Simulation summary

1. MgHf2C [P63/mmc]: LAK average DOS within approximately ±0.4 eV of the Fermi level 0.533 states/eV per atom
2. (1 0 0)-oriented Ir3Co surface [I4/mmm], 3.7 Å film: hybrid DFT (HSE06) average DOS within approximately ±0.2 eV of the Fermi level 0.549 states/eV per atom, spin polarization ratio near the Fermi energy -12.45 %, largest local magnetic moment (spin contribution) 2.305 μ_B
3. Rb2KCu3P2 [R-3m]: DFT-PBEsol bulk modulus B_0 27 GPa
4. Pb2CdSe2Te [P-3m1]: hybrid DFT (HSE06) unit-cell parameter a 4.328 angstrom, cell parameter along the c axis 10.61 angstrom, density ρ 7.837 g/cc, nearest-neighbor distance averaged over all atoms 3.017 angstrom, shortest interatomic distance d_min 2.912 angstrom
5. Rb4AuBr2Cl [P2/m]: MN12-SX calculated electronic band gap 3.44 eV
6. Ca3Cu3Zn8 [C2/m]: optB88-vdW average DOS within approximately ±0.4 eV of the Fermi level 0.423 states/eV per atom
7. Mg4ZnGa, (110) film, about 12 Å thick, with In for the outermost Ga: DFT-PBEsol work function φ 3.88 eV
8. CsRbNiCl5 [Imm2]: PET-OMat-S (machine-learned potential) volume 32.9 Å³ per atom
9. ScGeSb3Te7 [P3m1], neutral Te vacancy (site 7 of 7), 36-atom cell, from the pure elements: r²SCAN+rVV10 E_f 1.68 eV
10. Pd3PtZnCd [I4/mmm]: hybrid DFT (HSE06) volume 15.4 Å³ per atom
11. Pd2In3 [P-3m1], (11-20) surface, 6.8 Å film: DFT-PBEsol γ_surf 0.99 J/m^2
12. Sr4HfTiO8 [Cmmm]: CAM-B3LYP calculated electronic band gap 7.32 eV
13. (11-20)-oriented Mo2AlC surface [R3m], 7.5 Å film: DFT (r2SCAN) average DOS within approximately ±0.2 eV of the Fermi level 0.671 states/eV per atom
14. ZrRhIn [Amm2]: DFT (r2SCAN) unit-cell parameter a 3.034 angstrom, length of lattice vector b 4.631 angstrom, cell parameter along the c axis 7.996 angstrom, density ρ 9.133 g/cc, nearest-neighbor distance averaged over all atoms 2.791 angstrom, average distance d_avg from In to the 3 nearest atoms 2.670 angstrom
15. (1 0 0)-oriented CoCuAl surface [P21/m], 15.4 Å film: DFT (r2SCAN) net magnetic moment μ 0.57 Bohr magnetons per atom
16. Sr2Cu [I4/mmm], (110) surface, 8.0 Å film: DFT-PBEsol γ_surf 0.50 J/m^2
17. Y4BiTe3 [Cmmm]: DFT (r2SCAN) volume 29.9 Å³ per atom
18. (11-20)-oriented TaMoN surface [R3m], 4.4 Å film: r²SCAN+SOC work function φ 3.69 eV
19. Ta3W4N7 [P-6m2], C dopant on a N site (site 4 of 4), 4.76% C: rev-vdW-DF2 average DOS within approximately ±0.4 eV of the Fermi level 0.398 states/eV per atom
20. (11-20)-oriented In5AsSb4 surface [R-3m], 6.3 Å film: rev-vdW-DF2 (remark: doubtful: it includes the strain energy of another functional's geometry) γ_surf 0.52 J/m^2
21. wurtzite CdS [P63mc], Re dopant on a Cd site, 1 in 18: PET-OMat-S (machine-learned potential) substitution energy E_sub 4.16 eV
22. Hf4NbMoC2N4 [P1]: hybrid DFT (HSE06) formation energy per atom -1.15 eV atom⁻¹
23. CaZnAsCl [R-3m]: rVV10 elastic stiffness coefficient c13 20.75 GPa, elastic stiffness coefficient c33 36.80 GPa, elastic stiffness coefficient c44 16.60 GPa, Voigt-Reuss-Hill Poisson ratio ν_VRH 0.256
24. L12 Fe3Pt [Pm-3m]: PBEsol+SOC average DOS within approximately ±0.4 eV of the Fermi level 1.241 states/eV per atom, largest local magnetic moment (spin contribution) 2.558 μ_B, magnitude of the largest atomic orbital magnetic moment 0.079 μ_B; vs observed: ordered moment = 2.7 μB (for Fe)